Simulation summary

Crystal	Symmetry	System	measured	Functional	Remark	Result
trigonal ZrSn2S5Se	P3m1, trigonal	+1.6% biaxial (0001) strain at constant perpendicular cell length	-	HSE06+D3(BJ)	-	computed minimum direct band gap 1.991 eV; strain energy Es 6.089 meV/atom; ⟨σ∥⟩ (tension positive) 2.667 GPa
Mg2ScCu	F-43m	-	-	PBEsol	-	stiffness matrix element C44 52.13 GPa; free-carrier plasma energy averaged over all directions 3.768 eV; directionally averaged resistivity–mean free path product 16.08 10⁻¹⁶ Ω m²; Poisson's ratio νH in the Hill approximation 0.272; longitudinal sound speed in the polycrystalline material 5.444 km s⁻¹; transverse acoustic velocity vT in polycrystalline form 3.048 km s⁻¹
trigonal HfZrPtS6	P3m1, trigonal	-	-	LDA	-	heat of formation -1.3 eV per atom
Mg5ZnO6	P-6m2	+1% biaxial strain in the (11-20) plane	-	r²SCAN	-	computed minimum direct band gap 3.393 eV
orthorhombic MgSn2S2Se	Immm, orthorhombic	-	-	mBEEF	-	heat of formation -0.6 eV per atom
orthorhombic magnesium germanium arsenide	Pna21, orthorhombic	-	-	PBEsol	-	heat of formation -0.2 eV per atom
triclinic SnGe7Si4	P1, triclinic	biaxially strained by +1.6% in the (001) plane	-	MACE-MPA-0 (machine-learned potential)	-	cell volume per atom 24 A^3/atom
rhombohedral In3Te4	R-3m, rhombohedral	biaxially strained by +0.5% in the (0001) plane	-	HSE06+D3(BJ)	-	cell volume per atom 29 A^3/atom
cubic Ba2ZrNbO6	Fm-3m, cubic	P = 6 GPa	-	LDA (VWN)	-	mean density of states in a window of roughly ±0.2 eV centred on EF 0.201 states/eV per atom
ZrTaTi2Si4	Pm	-	-	PBEsol	-	heat of formation -0.8 eV per atom
NiAs-type AuSn	-	+0.5% strain applied along the [11-20] axis	-	PBEsol	-	mean density of states in a window of roughly ±0.2 eV centred on EF 0.322 states/eV per atom; average vF 11.38 10⁵ m/s; free-carrier plasma energy averaged over all directions 7.351 eV; directionally averaged resistivity–mean free path product 10.91 10⁻¹⁶ Ω m²
rhombohedral ordered Ga0.5Al0.5P0.75Sb0.25	R3m, rhombohedral	lattice fixed to that of Ga2Al2P3As	-	mBEEF	-	computed band-gap energy 0.4 eV
rhombohedral ordered LiMg0.5Hg0.5F3	R3, rhombohedral	-	-	r²SCAN	without LO-TO splitting	highest Γ-point phonon frequency 449 cm⁻¹
tetragonal AlGaSe5	I-4, tetragonal	P = 1.5 GPa	-	r²SCAN+D3(BJ)-ATM	without LO-TO splitting	highest Γ-point phonon frequency 392 cm⁻¹
ceria (cerium dioxide)	-	biaxially strained by -4.5% in the (110) plane	unstrained CeO2 (cubic fluorite, Fm-3m): smallest direct gap 3.27 eV (powder, UV-vis absorption)	r²SCAN0+SOC	-	computed minimum direct band gap 4.799 eV
rhombohedral PdSnF6	R-3, rhombohedral	biaxially strained by +0.75% in the (0001) plane	-	PBEsol	-	mean density of states in a window of roughly ±0.2 eV centred on EF 0.639 states/eV per atom; strain energy Es 0.014 meV/atom; ⟨σ∥⟩ (tension positive) 0.077 GPa